Calculated properties

At the DFT-HSE06 level, In3TePS (space group P3m1) shows a computed VBM–CBM gap of 0.00 eV. According to r2SCAN+SOC, TaNb3PN3 (space group Cm) has an electronic density of states near the Fermi level (within about 0.2 eV) of 0.046 states/eV per atom. At the DFT-r2SCAN level, MgPb2SSe2 (space group P-3m1) shows a hole conductivity effective mass (directional harmonic mean) of 0.210 m_e. According to DFT-HSE06, Fr4Au4SeS3 (space group Imm2) has a computed VBM–CBM gap of 2.59 eV. At the PET-MAD-S 1.6 (machine-learned potential) level, hexagonal Fr3TeSe (space group P-6, No. 174) (remark: doubtful) shows a VRH shear modulus G of 5.62 GPa, a VRH Young's modulus of 15.08 GPa, an elastic stiffness constant C11 of 21.45 GPa, an elastic stiffness constant C12 of 13.60 GPa, an elastic stiffness constant C13 of 13.21 GPa and an elastic stiffness constant C33 of 20.55 GPa. According to HISS, tetragonal GeO2 (space group I41/amd, No. 141) has a lowest optical phonon frequency at Γ (imaginary shown as negative) of 214.1 cm⁻¹. According to DFT-PBEsol, Na3TiCo2O6 (space group C2/m) has a maximum local spin moment of 0.396 μ_B. According to rVV10, rhombohedral TaS2 (space group R-3m, No. 166) (biaxial ε∥ = -2.4%, (0001) plane) (remark: without LO-TO splitting) has a top zone-centre optical mode of 368 cm⁻¹. As measured, unstrained TaS2 (2H, P63/mmc) has a highest zone-centre phonon of 404 cm⁻¹ (single crystal, 300 K, Raman spectroscopy). At the DFT-r2SCAN level, tetragonal LaRh2B2N (space group I4/mmm, No. 139) shows an electronic density of states near the Fermi level (within about 0.2 eV) of 0.156 states/eV per atom, a ħω_p (directional average) of 4.296 eV, an in-plane Drude plasma frequency of 4.209 eV, an intraband plasma energy for polarisation parallel to the c axis of 4.466 eV, a ρ × λ (directional average) of 20.99 10⁻¹⁶ Ω m² and a basal-plane ρλ of 21.96 10⁻¹⁶ Ω m². At the PBEsol+D3 level, orthorhombic Mg2ZnSTe2 (space group Imm2, No. 44) shows an electron band mass of 0.18 m_e. At the r2SCAN+rVV10 level, orthorhombic CoNiCuAl3 (space group Amm2, No. 38) shows a V/N of 12.2 A^3/atom. According to DFT (LDA), rhombohedral KLi2As (space group R-3m, No. 166) has an electron band mass of 0.17 m_e.